Q: What does RPBE give for NiAs-type manganese antimonide (non-spin-polarized)?
A: The volume is 18.0 Å³ per atom.
Measurements on MnSb (P63/mmc) find a volume of 21.42 Å³/atom (diffraction).

Q: What does SevenNet-0 (machine-learned potential) give for MnTe (manganese telluride) (R$\bar{3}$m, rhombohedral)?
A: The highest zone-centre vibration of the computed cell is 166.2 cm⁻¹.

Q: What does r²SCAN give for Ba2TiZrO6 (P4/mmm)?
A: The mean electron mass is 0.67 electron masses.

Task: estimate the rigid-ion Morse (force field) result for rutile tin dioxide (P4$_{2}$/mnm, tetragonal) ((001) plane strained biaxially by +1%).
Answer: energy relative to the unstrained cell 2.984 meV/atom and mean in-plane stress, positive in tension 3.942 GPa